First-principles data

[r2SCAN] wurtzite BeO (space group P63mc): formation energy from the elements = -2.98 eV atom⁻¹ [expt.: formation enthalpy -609.4 kJ/mol (298 K, Kubaschewski thermochemical tables)]
[HSE06] CaB₅O₈(OH)·H₂O (space group P2₁/c), Be_B, Wyckoff 4e, x = 0.09, y = 0.15, z = 0.55: charge-state transition level (0/−) referenced to the VBM = 1.23 eV, charge-state transition level (0/−) under the CBM = 6.10 eV
[r2SCAN+U] CoCr₂O₄ spinel: computed energy gap = 2.66 eV [expt.: band gap 2.5 eV (single crystal, 10 K, optical conductivity onset from reflectivity)]
[HSE06] bixbyite In₂O₃ (space group Ia3̄), Mg_In-Mg_In complex (remark: the host may rearrange around Mg_In–Mg_In(+1); the host may rearrange around Mg_In(+1)): pairing energy (Mg_In⁰ + Mg_In⁺ -> (Mg_In–Mg_In)⁺, energy released on pairing) = 1.48 eV
[HSE06] Ag₂PdF₄ (301) surface (space group I4/mmm), outermost layer AgF₂, subsurface Pd, from the bulk band edges: ionization potential (IP) = 7.34 eV
[r2SCAN+rVV10] CuInGeSe₄ (001) surface (space group I4̄), outermost layer half a plane of Ge, subsurface 2 Se, from the bulk band edges: electron affinity = 4.37 eV
[r2SCAN+rVV10 with HSE06 band edges] zinc blende MgSe, Cu_Mg: number of unpaired electrons (q = +1) = 2, number of unpaired electrons (q = 0) = 1, number of unpaired electrons (q = -1) = 0.00
[r2SCAN+rVV10 with HSE06 band edges] WMoS₄ (space group P3̄m1), Moᵢ: charge-state transition level (+/0) referenced to the VBM = 1.12 eV, charge-state transition level (+/0) under the CBM = 0.22 eV
[r2SCAN+rVV10 with HSE06 band edges] TlDySe₂ (space group R3̄m), V_Tl (remark: 4f levels left out): charge-state transition level (0/−) referenced to the VBM = 0.01 eV, charge-state transition level (0/−) under the CBM = 1.69 eV
[r2SCAN] Y₄ZrN₅ (space group I4/m): cell volume per atom = 14.0 Å^3/atom
[r2SCAN+rVV10] GaAl₄Sb₅ (010) surface (space group Imm2), outermost layer AlSb, subsurface AlSb and GaSb: Al surface-atom displacement along the outward normal, referenced to the slab center = -0.52 Å, Sb surface-atom displacement along the outward normal, referenced to the slab center = 0.25 Å
[r2SCAN with HSE06 band edges] CdGeN2 (space group Pna21), Fe on Ge's site (remark: further charges may be stable): full width at half maximum of the emission band at 300 K for electron capture at charge +2 = 0.36 eV
[r2SCAN] BaMg4Ge3 (space group P4/mmm), (100) surface, ending in Mg2Ge2 over BaMg2Ge: vacuum work function = 4.13 eV
[r2SCAN+rVV10 with HSE06 band edges] TiS₂ (space group R3̄m), Sᵢ, defect formation energy minimized over growth conditions: energy of defect formation with the Fermi level at the gap centre = 1.33 eV
[HSE06] Ti₂Pd₂InBi (001) surface (space group I4̄2d), outermost layer half a plane of Pd, subsurface Ti₂InBi, from the bulk band edges: ionization potential (IP) = 4.35 eV
[HSE06 on a learned potential's paths] zinc-blende BeS (space group F-43m), S migration by the vacancy mechanism, charge: -2, path: the easiest: E_m = 2.50 eV